Simulation summary

| Crystal | Symmetry | Case | Functional | Remark | Result | measured |
|---|---|---|---|---|---|---|
| orthorhombic Ca<sub>2</sub>PdPtAu<sub>2</sub>Al<sub>4</sub> | Amm2 | - | r2SCAN+SOC | doubtful: it includes the strain energy of another functional's geometry | enthalpy of formation -0.8 eV per atom | - |
| tetragonal uranium(IV) silicate (USiO<sub>4</sub>) | I4<sub>1</sub>/amd | - | hybrid DFT (HSE06) | doubtful | calculated E<sub>g</sub> 2.7 eV | - |
| monoclinic Li<sub>2</sub>C<sub>2</sub>N<sub>2</sub>SeS | Pm | - | PET-MAD-S 1.6 (machine-learned potential) | - | V/N 22 Å^3/atom | - |
| triclinic MgCd<sub>2</sub>Zn<sub>2</sub>O<sub>5</sub> | P1 | biaxially strained by -3% in the (001) plane | SevenNet-0 (machine-learned potential) | - | V/N 14 Å^3/atom | - |
| orthorhombic NbNiGe | Pnma | biaxially strained by +2% in the (001) plane | PET-MAD-S 1.6 (machine-learned potential) | - | V/N 14 Å^3/atom | - |
| monoclinic MnGeI<sub>4</sub> | C2/m | - | LDA+U | - | magnetization M 0.8 Bohr magnetons per atom | - |
| rhombohedral PbGe<sub>3</sub>Te<sub>4</sub> | R3m | - | DFT (LDA) | - | median energy of optical excitations 1.981 eV | - |
| tetragonal Ta<sub>2</sub>Pd<sub>2</sub>AlIn | P-4m2 | - | DFT (LDA) | - | shear modulus (VRH average) 71.13 GPa; Young's modulus (Voigt–Reuss–Hill average) 187.6 GPa; elastic stiffness constant C<sub>11</sub> 274.8 GPa; elastic stiffness constant C<sub>12</sub> 108.4 GPa; elastic stiffness constant C<sub>13</sub> 133.9 GPa | - |
| orthorhombic Ti<sub>5</sub>Nb | Amm2 | ε_[001] = -3%, uniaxial | DFT (r2SCAN) | - | longest Nb–neighbour distance in the first coordination sphere 3.539 angstrom; mean transverse strain ε<sub>trans</sub> 1.144 % | - |
| cubic niobium monoxide (NbO) | Pm-3m | - | WC | - | calculated E<sub>g</sub> 0.0 eV | band gap = 0 eV (a metal, no gap) |
| NaBaTiBiO6 | #216 | (001)-plane biaxial strain: +1% | DFT-PBEsol | - | V/N 13 Å^3/atom | - |
| tetragonal Sr<sub>3</sub>NiN<sub>2</sub>O | P4/mmm | biaxially strained by +0.75% in the (001) plane | DFT (r2SCAN) | - | a 3.808 angstrom; length of lattice vector c 8.777 angstrom; mass per unit volume 4.769 g/cm^3; mean distance to the closest neighbouring atom 2.209 angstrom; min. N–1NN distance 1.748 angstrom; longest N–neighbour distance in the first coordination sphere 1.748 angstrom | - |
| tetragonal SrAuSeF | P4/nmm | - | DFT (r2SCAN) | - | conduction-band effective mass 0.26 m_0 | - |
| cubic CsHgBr<sub>3</sub> | Pm-3m | - | TPSS | doubtful: it includes the strain energy of another functional's geometry | enthalpy of formation -1.1 eV per atom | - |
| tetragonal germania (GeO<sub>2</sub>) | I4<sub>1</sub>/amd | - | r2SCAN+rVV10 | doubtful: it includes the strain energy of another functional's geometry | enthalpy of formation -1.8 eV per atom | GeO2 (phase not stated): formation enthalpy = -138.7 kcal/mol (crystalline) |
| tetragonal CsHI<sub>2</sub> | I4/mcm | ε_[100] = -1.5%, uniaxial | DFT-PBEsol | - | V/N 40 Å^3/atom | - |
| PbIn2O4 | Fd-3m | - | DFT-PBEsol | - | V/N 15 Å^3/atom | - |
| K2Li2RhO4 | C2/m | - | DFT-PBEsol | - | V/N 12 Å^3/atom | - |
| orthorhombic Ni<sub>2</sub>AuSn | Amm2 | - | DFT (r2SCAN) | - | calculated E<sub>g</sub> 0.0 eV | - |
| orthorhombic Au<sub>2</sub>HgGeS<sub>4</sub> | Pmn2<sub>1</sub> | - | DFT (r2SCAN) | - | conduction-band effective mass 0.55 m_0 | - |
| TlC4O2F2 | P-1 | -0.75% uniaxial strain along [010] | DFT (r2SCAN) | - | calculated E<sub>g</sub>^dir 3.264 eV | - |
| pseudowollastonite-type strontium metasilicate | - | biaxially strained by -1.5% in the (010) plane | PBE0 | - | calculated E<sub>g</sub> 7.2 eV | - |
| tetragonal Sc<sub>2</sub>Ni<sub>4</sub>AlSi<sub>3</sub> | P-4m2 | - | PET-OMat-S (machine-learned potential) | - | lowest zone-center optical phonon frequency (negative if imaginary) 95.76 cm^-1 | - |
| monoclinic Sn<sub>2</sub>HgC<sub>3</sub>N<sub>6</sub> | C2/m | - | DFT (r2SCAN) | - | directionally averaged hole effective mass (harmonic mean) 0.901 m_0 | - |